Within LDA, Zr₂TiSnS₈ (C2/m, #12) (C2/m-ordered, unlike-pair fraction 67%) is found to have a computed band gap of 0.00 eV.

Hf₂Zr₂C₃N (R3m, #160) was studied in PET-MAD-S 1.6 (machine-learned potential) (remark: without LO-TO splitting), where its highest zone-center phonon equals 648 cm-1.

Within GGA-PBEsol, tetragonal WO₃ (P4/nmm, #129) is found to have a volume of 13.9 Å³/atom. In experiments on it, the volume is 13.83 Å³/atom (diffraction).

Li₃Zn₄VO₈ (C2/m, #12) was studied in PBE+U, where its volume equals 9.7 Å³/atom.

Within GGA-PBE, AlBN₂ (P3m1, #156) (biaxially strained by +2% in the (0001) plane) (remark: doubtful) is found to have an electron effective mass of 0.47 m_e.

Within GGA-PBEsol, Cr₂O₃ (R-3c, #167) (biaxially strained by +2% in the (10-10) plane) is found to have a computed smallest direct gap of 1.383 eV. Measurements on Cr2O3 (corundum, R-3c) find a smallest direct gap of 3.2 eV (film, 300 K, UV-Vis-IR absorption).

Ba₈Bi₄OH₂ (I4/mmm, #139) was studied in GGA-PBEsol, where its formation energy equals -1.16 eV/atom.

Mo3C2 (P63/mmc) was studied in PET-MAD-S 1.6 (machine-learned potential), where its formation energy equals 0.13 eV/atom. Experimentally, Mo3C2 (phase not stated) has a formation enthalpy of -64 kJ/mol.

zinc-blende GaAs (F-43m) was studied in GGA-PBE, where its shear modulus (Hill average) equals 40.63 GPa, its Young's modulus (Hill average) equals 99.61 GPa, its elastic constant C11 equals 98.94 GPa, its elastic constant C12 equals 41.34 GPa and its elastic constant C44 equals 51.17 GPa. Experiment gives GaAs (F-43m) a shear modulus of 46.6 GPa, a Young's modulus of 116 GPa, a C11 of 119 GPa (300 K), a C12 of 53.8 GPa (zincblende, 300 K, recommended value) and a C44 of 59.5 GPa (zinc blende, single crystal, 300 K).

Within PBE0@PBE, Al2PAs (R3m) (+1% biaxial strain in the (0001) plane) is found to have a computed smallest direct gap of 3.537 eV.

Within vdW-DF, In₂AsSb (P-4m2, #115) is found to have a volume of 28.8 Å³/atom.

Li₅TiNAs₂ (P4/mmm, #123) was studied in MACE-MPA-0 (machine-learned potential), where its lowest optical phonon at the zone centre (negative if imaginary) equals -284.5 cm⁻¹.

LiGaMo₂O₈ (P-1, #2) was studied in r²SCAN (remark: doubtful: two programs disagree under PBEsol), where its hole mass (harmonic mean over directions) equals 6.144 m_e.

Cs₃TiF₇ (P4/mbm, #127) (biaxially strained by -2.4% in the (001) plane) was studied in GGA-PBE, where its lattice constant a equals 8.456 Å, its lattice constant c equals 6.498 Å, its density equals 4.142 g/cm³, its mean distance to the nearest neighbour equals 2.320 Å, its shortest distance from Ti to its first shell of neighbours equals 1.884 Å and its longest distance from Ti to its first shell of neighbours equals 1.892 Å. In experiments on unstrained Cs3TiF7 (K3SiF7 type, P4/mbm), a = 8.473, c = 6.313 Å.

Within PBE+D3(BJ), TiPtS₂Se₂ (C2/m, #12) is found to have a lattice constant a of 12.35 Å, a lattice constant b of 3.540 Å, a lattice constant c of 5.922 Å, a density of 6.603 g/cm³, a mean distance to the nearest neighbour of 2.454 Å and a β of the conventional cell of 115.4 °.

Within GGA-PBE, Pr2TiAlO6 (R-3) (-1% uniaxial strain along [0001]) is found to have a volume of 11.5 Å³/atom.

Zr₃Nb₃SnSb (R3, #146) (+3.38% shear, axes [1-100] and [0001]) was studied in GGA-PBEsol, where its mean distance to the nearest neighbour equals 2.752 Å, its shortest distance from Sn to its first shell of neighbours equals 2.969 Å and its longest distance from Sn to its first shell of neighbours equals 3.090 Å.

Within LDA, Na (Im-3m, #229) is found to have a volume of 33.3 Å³/atom. Experiment gives Na (Im-3m) a volume of 39.49 Å³/atom (293 K, diffraction).

Within r²SCAN+D3(BJ), Na₅PF₂ (P4/mmm, #123) (under 12 GPa pressure) is found to have a density of states within about 0.2 eV of the Fermi level of 0.085 states/eV per atom.

AlB₃N₄ (R3m, #160) (under 3 GPa pressure) was studied in GGA-PBE, where its computed smallest direct gap equals 3.965 eV.

Within LDA, BaPbZr₂O₆ (Cm, #8) (remark: doubtful: it includes the strain energy of another functional's geometry) is found to have a formation energy of -3.20 eV/atom.

ZrGeO₄ (P-4m2, #115) (under 6 GPa pressure) was studied in LDA, where its electron effective mass equals 0.26 m_e.

Within GGA-PBE, TiCuAl₂ (Imm2, #44) is found to have a longest distance from Cu to its first shell of neighbours of 2.889 Å.

Within PW91, GaAlAsSb (P3m1) (+5.4% shear strain between [1-100] and [0001]) (remark: without LO-TO splitting) is found to have a highest zone-center phonon of 341 cm-1.